Calculated properties

Within PET-MAD-S 1.6+D3(BJ) (machine-learned potential), CdMg3S6Zn2 (space group P3m1) is found to have a polycrystalline shear modulus in the Voigt-Reuss-Hill approximation of 21.31 GPa, a Young's modulus E in the Hill approximation of 57.61 GPa, an elastic modulus C11 of 93.95 GPa, an elastic modulus C12 of 51.06 GPa, an elastic modulus C13 of 45.63 GPa and an elastic modulus C33 of 110.0 GPa.
AuI2Rb3 (space group Immm) was studied in PET-MAD-S 1.6 (machine-learned potential), where its polycrystalline shear modulus in the Voigt-Reuss-Hill approximation equals 5.72 GPa, its Young's modulus E in the Hill approximation equals 14.50 GPa, its Poisson's ratio from the Hill-averaged bulk and shear moduli equals 0.269, its v_L (polycrystal) equals 2.098 km s⁻¹, its v_t (polycrystal) equals 1.179 km s⁻¹ and its Debye temperature (elastic) equals 107.8 K.
InMgPdSn (space group P3m1) was studied in PET-MAD-S 1.6 (machine-learned potential), where its polycrystalline shear modulus in the Voigt-Reuss-Hill approximation equals 21.34 GPa, its Young's modulus E in the Hill approximation equals 57.20 GPa, its elastic modulus C11 equals 83.16 GPa, its elastic modulus C12 equals 44.26 GPa, its elastic modulus C13 equals 35.30 GPa and its elastic modulus C33 equals 154.5 GPa.
δ′-NbN (space group P63/mmc) (at 10 GPa) was studied in PET-OMAD-S (machine-learned potential), where its polycrystalline shear modulus in the Voigt-Reuss-Hill approximation equals 187.3 GPa, its Young's modulus E in the Hill approximation equals 474.6 GPa, its elastic modulus C11 equals 566.6 GPa, its elastic modulus C12 equals 234.3 GPa, its elastic modulus C13 equals 217.0 GPa and its elastic modulus C33 equals 581.1 GPa. Experiment gives NbN (hexagonal epsilon-NbN, P63/mmc) at ambient pressure a shear modulus of 200.5 GPa (ceramic, 300 K, ultrasonic interferometry). Experiment gives NbN (hexagonal) at ambient pressure a Young's modulus of 480 GPa.
Within MACE-MPA-0+D3(BJ) (machine-learned potential), BaSrTaNbO7 (space group P1) (remark: doubtful: it relaxed to a cell whose proportions differ from the given one's by over 8%) is found to have a polycrystalline shear modulus in the Voigt-Reuss-Hill approximation of 19.14 GPa, a Young's modulus E in the Hill approximation of 51.69 GPa, a Γ-point frequency of the computational cell's topmost phonon branch of 853.4 cm^-1, a Sr2TaNbO7–Ba2TaNbO7 mixing energy (Cm endmembers as reference) of 8.299 meV per atom, a Poisson's ratio from the Hill-averaged bulk and shear moduli of 0.350 and a v_L (polycrystal) of 4.183 km s⁻¹.
Within SevenNet-l3i5 (machine-learned potential), B4HfTa (space group Pmmm) is found to have a polycrystalline shear modulus in the Voigt-Reuss-Hill approximation of 153.0 GPa, a Young's modulus E in the Hill approximation of 387.0 GPa, a Poisson's ratio from the Hill-averaged bulk and shear moduli of 0.265, a v_L (polycrystal) of 6.418 km s⁻¹, a v_t (polycrystal) of 3.630 km s⁻¹ and a Debye temperature (elastic) of 565.5 K.
Within PBEsol, Sc6Ga2O (space group Fm-3m) is found to have a polycrystalline shear modulus in the Voigt-Reuss-Hill approximation of 48.48 GPa, a Young's modulus E in the Hill approximation of 122.7 GPa, an elastic modulus C11 of 138.7 GPa, an elastic modulus C12 of 61.35 GPa, an elastic modulus C44 of 56.41 GPa and a Poisson's ratio from the Hill-averaged bulk and shear moduli of 0.265.
Within MACE-MPA-0 (machine-learned potential), LaMgNiSi2 (space group I-4m2) is found to have a polycrystalline shear modulus in the Voigt-Reuss-Hill approximation of 61.03 GPa, a Young's modulus E in the Hill approximation of 151.1 GPa, an elastic modulus C11 of 166.9 GPa, an elastic modulus C12 of 57.74 GPa, an elastic modulus C13 of 64.03 GPa and an elastic modulus C33 of 160.8 GPa.
Within PET-OMAD-S (machine-learned potential), CaPdBi (space group F-43m) is found to have a polycrystalline shear modulus in the Voigt-Reuss-Hill approximation of 27.10 GPa, a Young's modulus E in the Hill approximation of 70.49 GPa, an elastic modulus C11 of 105.1 GPa, an elastic modulus C12 of 35.74 GPa, an elastic modulus C44 of 22.96 GPa and a Poisson's ratio from the Hill-averaged bulk and shear moduli of 0.300.
Within MACE-MPA-0 (machine-learned potential), MoPtTiV (space group F-43m) is found to have a polycrystalline shear modulus in the Voigt-Reuss-Hill approximation of 76.97 GPa, a Young's modulus E in the Hill approximation of 207.6 GPa, an elastic modulus C11 of 327.2 GPa, an elastic modulus C12 of 178.3 GPa, an elastic modulus C44 of 78.69 GPa and a Poisson's ratio from the Hill-averaged bulk and shear moduli of 0.348.
Within PBE0, Rb2K2BeAsP (space group R3m) is found to have a polycrystalline shear modulus in the Voigt-Reuss-Hill approximation of 6.21 GPa, a Young's modulus E in the Hill approximation of 16.59 GPa, a Γ-point frequency of the computational cell's topmost phonon branch of 834.9 cm^-1, a Rb2K2BeAs2–Rb2K2BeP2 mixing energy (R-3m endmembers as reference) of 0.439 meV per atom, a Poisson's ratio from the Hill-averaged bulk and shear moduli of 0.335 and a v_L (polycrystal) of 3.215 km s⁻¹.
Cd4Zn3S5Te2 (space group R3m) was studied in Stillinger-Weber (force field), where its polycrystalline shear modulus in the Voigt-Reuss-Hill approximation equals 32.79 GPa, its Young's modulus E in the Hill approximation equals 86.25 GPa, its elastic modulus C11 equals 136.1 GPa, its elastic modulus C12 equals 60.03 GPa, its elastic modulus C13 equals 49.21 GPa and its elastic modulus C33 equals 115.5 GPa.